Calculated properties

Within SevenNet-0 (machine-learned potential), CoCu2 in P-3m1 (at 4 GPa) is found to have a volume per atom of 11.1 Å³ per atom.

Within DFT-PBE, Sr2PbHf3O9 in P4/mmm is found to have a volume per atom of 14.2 Å³ per atom.

Within PBE+U, Na2MgV2O7 in P-421m is found to have a volume per atom of 15.4 Å³ per atom.

YScTa2O8 in P2 (-0.75% uniaxial strain along [100]) was studied in DFT (LDA), where its volume per atom equals 11.7 Å³ per atom.

SnSi2 in I4/mmm was studied in GFN1-xTB (tight binding), where its volume per atom equals 16.7 Å³ per atom.

Within revPBE, TaNb5N6 in P-62m (+0.8% biaxial strain in the (0001) plane) is found to have a volume per atom of 11.0 Å³ per atom.

GaBNSb in R3m was studied in PET-MAD-S 1.6 (machine-learned potential), where its volume per atom equals 15.2 Å³ per atom.

Within PBE+D3(BJ), wurtzite MgTe in P63mc is found to have a volume per atom of 33.0 Å³ per atom. Measurements on MgTe (P63mc) find a volume of 33.00 Å³/atom (diffraction).